Task: estimate the PBEsol result for a Si dopant on a Ga site (Si$_{\mathrm{Ga}}$) (site 3 of 3) in rhombohedral ordered In$_{0.5}$Ga$_{1.5}$O$_{3}$ (R3, No. 146) (1 in 12).
Answer: lattice parameter along the a axis 5.145 angstrom, c 13.65 angstrom, mean distance between the dopant and its 6 nearest neighbours 1.851 angstrom and per-atom volume change ΔV/V$_{0}$ 0.007 %

Measurements on NaPb3 (Pm-3m) find a = 4.884 Å (AuCu3 I type (L1_2)).
Task: estimate the PBEsol result for NaPb3 (Pm-3m).
Answer: lattice parameter along the a axis 4.850 angstrom

Measurements on MgCr2S4 (Fd-3m) find a = 10.09 Å (powder XRD).
Task: estimate the r2SCAN result for spinel magnesium thiochromite.
Answer: lattice parameter along the a axis 10.17 angstrom

Task: estimate the PBE+D3(BJ) result for TaNbTe4 (P-6m2).
Answer: lattice parameter along the a axis 3.608 angstrom and c 13.53 angstrom